DFT results

Task: estimate the r²SCAN result for tetragonal Mn₄GeBi (space group #129).
Answer: volume 18.1 Å³ per atom

Q: What does r2SCAN+rVV10 give for Ac6PtI10 (space group P-1)?
A: The volume is 45.8 Å³ per atom.

Task: estimate the r2SCAN+rVV10 result for CsNaTh5Sb6 (space group R3m).
Answer: volume 34.7 Å³ per atom

Task: estimate the r2SCANh result for triclinic TaTi₇MgLu₁₅O₄₀ (space group #1).
Answer: volume 13.8 Å³ per atom

Q: What does r²SCAN give for tetragonal Re₂AgLiO₈ (space group #82)?
A: The volume is 13.3 Å³ per atom.

Q: What does HSE give for monoclinic Ti₃HfTl₈O₂₀ (space group #6)?
A: The volume is 12.9 Å³ per atom.

Q: What does r²SCAN give for tetragonal AlTaFe₂ (space group #123)?
A: The volume is 12.6 Å³ per atom.

Q: What does r²SCAN give for orthorhombic Pt₆NiCoMn₈ (space group #42)?
A: The volume is 14.1 Å³ per atom.

Q: What does r²SCAN give for hexagonal Ti₄C₃Cl (space group #194)?
A: The volume is 11.7 Å³ per atom.

Q: What does r²SCAN give for orthorhombic AlGaP₂ (space group #33)?
A: The volume is 20.4 Å³ per atom.

Q: What does r²SCAN give for rhombohedral RuVB₂O₆ (space group #148)?
A: The volume is 9.1 Å³ per atom.

Task: estimate the r²SCAN result for trigonal AlLiP₂Se₆ (space group #163).
Answer: volume 24.2 Å³ per atom

Q: What does r²SCAN give for orthorhombic TaTi₂O₂N (space group #38)?
A: The volume is 10.6 Å³ per atom.

Task: estimate the r2SCAN+rVV10 result for tetragonal GeS (germanium monosulfide) (space group #142).
Answer: volume 27.0 Å³ per atom
In experiments on GeS (Pnma), the volume is 20.54 Å³/atom (diffraction).

Task: estimate the r²SCAN result for Ca2Rh3Ir3B4 (space group P2/m).
Answer: volume 13.1 Å³ per atom

Q: What does r²SCAN give for ScRhIr2Au2 (space group C2/m)?
A: The volume is 15.8 Å³ per atom.

Task: estimate the r²SCAN result for monoclinic Hf₇NiGe₁₆O₄₈ (space group #3).
Answer: volume 13.7 Å³ per atom

Q: What does r²SCAN give for hexagonal GaHoO₃ (space group #185)?
A: The volume is 12.1 Å³ per atom.

Task: estimate the r²SCAN result for orthorhombic Sn₈AlPd₃₉Sc₇Si (space group #44).
Answer: volume 17.0 Å³ per atom

Q: What does r²SCAN give for rhombohedral Al₄ZnMgO₈ (space group #160)?
A: The volume is 9.4 Å³ per atom.

Q: What does r2SCAN+U give for triclinic MnP₂O₇ (space group #2)?
A: The volume is 11.8 Å³ per atom.

Task: estimate the r²SCAN result for orthorhombic Nb₁₂TaRbO₃₃ (space group #47).
Answer: volume 15.3 Å³ per atom

Task: estimate the r²SCAN result for rhombohedral BeSr₃O₄ (space group #167).
Answer: volume 14.6 Å³ per atom

Q: What does r2SCAN+rVV10 give for BiF5 (space group Pnma)?
A: The volume is 15.9 Å³ per atom.
Experimentally, BiF5 (I4/m) has a volume of 15.26 Å³/atom (diffraction).

Q: What does r²SCAN give for orthorhombic Hf(CN₂)₂ (hafnium carbodiimide) (space group #60)?
A: The volume is 16.1 Å³ per atom.

Task: estimate the r2SCAN+rVV10 result for NiNb3F18 (space group P-3c1).
Answer: volume 12.7 Å³ per atom

Task: estimate the r²SCAN result for monoclinic V₈RuCu₇O₃₂ (space group #12).
Answer: volume 10.6 Å³ per atom

Task: estimate the r²SCAN result for tetragonal Ba₄As₂Te (space group #122).
Answer: volume 37.5 Å³ per atom

Q: What does r²SCAN give for tetragonal Al₄Zn₂Ir₈CsAs₂ (space group #123)?
A: The volume is 16.7 Å³ per atom.

Q: What does r2SCAN+rVV10 give for Cs3C8 (space group P-6m2)?
A: The volume is 29.9 Å³ per atom.

Task: estimate the r²SCAN result for chalcopyrite lithium indium diselenide.
Answer: volume 26.3 Å³ per atom

Q: What does r2SCAN+rVV10 give for orthorhombic NbS₂ (niobium disulfide) (space group #40)?
A: The volume is 20.4 Å³ per atom.